Simulation summary

Q: What does r²SCAN give for AuTa2W [Cmme, No. 67]?
A: The density is 17.88 g/cm3, the energy above the convex hull of competing phases is 107 meV atom⁻¹, the atomization energy per atom is 6.87 eV atom⁻¹ and the N(EF) is 0.66 per eV per atom.

Q: What does r²SCAN give for ordered MoGe1.5Si0.5 [P4mm, No. 99]?
A: The bulk modulus is 186 GPa.

Q: What does r²SCAN give for a neutral O vacancy in Si3As2O9 [I-43m]?
A: The vacancy-induced change in total magnetic moment is 0.00 μB.

Q: What does r2SCAN+rVV10 give for AlNaSe2 [I4/mcm, No. 140]?
A: The enthalpy of formation is -1.2 eV atom⁻¹.

Q: What does r²SCAN give for Fe4MnSi2Ti [P4/mmm, No. 123]?
A: The bulk modulus is 245 GPa.

Task: estimate the r2SCAN+rVV10 result for As2RaSn [I4/mcm, No. 140].
Answer: enthalpy of formation -0.7 eV atom⁻¹

Task: estimate the r²SCAN result for a (1 3 1)-oriented B2LaOs2 surface [Fddd, No. 70].
Answer: work function φ 3.6 eV

Q: What does r²SCAN give for AlLaO4Sr [P4_2/nmc, No. 137]?
A: The atomic volume is 13 A^3/atom.

Task: estimate the r²SCAN result for In15O56Sn16Tl [R-3m, No. 166].
Answer: net spin moment 0.0 μB per atom

Q: What does r²SCAN give for the (221) surface of A15 Nb3Pt [Pm-3n]?
A: The surface energy per unit area is 2.6 J m-2.

Task: estimate the r²SCAN result for MgO7S2 [P-1, No. 2].
Answer: bulk modulus 38 GPa

Task: estimate the r²SCAN result for a (10-10)-oriented ordered Mg0.5Cd0.5S surface [R32, No. 155].
Answer: surface energy per unit area 0.4 J m-2

Task: estimate the r2SCAN+rVV10 result for KRu2Sb2 [I4/mmm].
Answer: bulk modulus 49 GPa

Q: What does r2SCAN+rVV10 give for GeSi2 [C222_1, No. 20]?
A: The enthalpy of formation is 0.1 eV atom⁻¹.

Q: What does r2SCAN+rVV10 give for a (1 0 0)-oriented FGeNbO3 surface [P2_1/c, No. 14]?
A: The surface energy per unit area is 0.2 J m-2.

Task: estimate the r²SCAN result for As3TeY4 [Pm-3m, No. 221].
Answer: bulk modulus 79 GPa

Task: estimate the HSE06 result for Au4O12Si5 [I-4, No. 82].
Answer: enthalpy of formation -2.0 eV atom⁻¹

Q: What does r²SCAN give for Mo2N [Cmcm]?
A: The density is 9.50 g/cm3, the atomization energy per atom is 5.70 eV atom⁻¹ and the N(EF) is 0.584 per eV per atom.
Measurements on Mo2N (fcc, Fm-3m) find a density of 9.46 g/cm³.

Q: What does r2SCAN+rVV10 give for HgIn2S4 [R3m, No. 160]?
A: The atomic volume is 23 A^3/atom.
In the lab, HgIn2S4 (Fd-3m) shows a volume of 22.57 Å³/atom (diffraction).

Q: What does r²SCAN give for ordered Ba0.5Ca0.5Ir2 [P-3m1, No. 164]?
A: The bulk modulus is 158 GPa.

Q: What does r²SCAN give for N3Sc2Zr [I4/mmm, No. 139]?
A: The net spin moment is 0.0 μB per atom.

Q: What does r²SCAN give for CoCrO4Sc [P4_122, No. 91]?
A: The G is 73 GPa and the Young's modulus E is 194 GPa.

Task: estimate the r²SCAN result for Ga2HgTi [P4/mmm, No. 123].
Answer: density 9.53 g/cm3, energy above the convex hull of competing phases 175 meV atom⁻¹, atomization energy per atom 2.89 eV atom⁻¹ and N(EF) 0.37 per eV per atom

Task: estimate the r²SCAN result for a (0 0 1)-oriented Al2Be11P24Si11 surface [C2, No. 5].
Answer: surface energy per unit area 1.1 J m-2